Computed values

LiLa2SbO6 in P21/c | HSE06 | mean atomic volume 13 A^3/atom [experimental value: volume = 12.81 Å³/atom (diffraction)]
lanthanum chromium germanide (LaCrGe3) in P63/mmc | r2SCAN | mean atomic volume 20 A^3/atom [experimental value: volume = 19.20 Å³/atom (295 K, diffraction)]
scandium vanadium oxide (Sc3VO6) in Ia-3 | r²SCAN+U | mean atomic volume 12 A^3/atom
Ag3AsS4 (silver thioarsenate) in Pmn21 | r²SCAN+rVV10 | mean atomic volume 22 A^3/atom [experimental value: volume = 22.33 Å³/atom (diffraction)]
Co2Al intermetallic in P4/mmm | r2SCAN | mean atomic volume 11 A^3/atom
Ba4OF6 in P42/nmc | HSE06 | mean atomic volume 22 A^3/atom
strontium beryllium nitride (Sr2BeN2) in C2/m | r2SCAN | mean atomic volume 18 A^3/atom
Fe3Pd4Cu intermetallic in P4/mmm | r2SCAN | mean atomic volume 14 A^3/atom
LaZnAl3 intermetallic in I4mm | r2SCAN | mean atomic volume 20 A^3/atom
yttrium indium telluride (YInTe2) in R-3m | r²SCAN+rVV10 | mean atomic volume 33 A^3/atom
AlSnO3 in P-31m | r2SCAN | mean atomic volume 14 A^3/atom
calcium beryllium oxide (CaBeO2) in P3121 | r2SCAN | mean atomic volume 10 A^3/atom
BaAgTeF in P4/nmm | r²SCAN+rVV10 | mean atomic volume 24 A^3/atom
cobalt manganese germanide (Co2MnGe) in Fm-3m | r2SCAN | mean atomic volume 11 A^3/atom
Y2IrCu in P21/m | r2SCAN | mean atomic volume 21 A^3/atom
Zr(SeO3)2 (zirconium selenite) in P21/c | r2SCAN | mean atomic volume 20 A^3/atom
ZnSnSbP in I212121 | r²SCAN+rVV10 | mean atomic volume 26 A^3/atom
Ca2MgO3 in P-3m1 | r2SCAN | mean atomic volume 12 A^3/atom
zinc beryllium oxide (ZnBeO2) in I-42d | r2SCAN | mean atomic volume 9 A^3/atom
FeAl5 intermetallic in I4/mcm | r2SCAN | mean atomic volume 16 A^3/atom
La12Ni6Pb in Im-3 | r2SCAN | mean atomic volume 28 A^3/atom
thorium carbide (Th2C) in R-3m | r2SCAN | mean atomic volume 25 A^3/atom
Mg2HgZnSe4 in I-42m | r²SCAN+rVV10 | mean atomic volume 26 A^3/atom
ilmenite-type zinc metasilicate | r2SCAN | mean atomic volume 9 A^3/atom [experimental value: ZnSiO3 (C2/c): volume = 11.05 Å³/atom (diffraction)]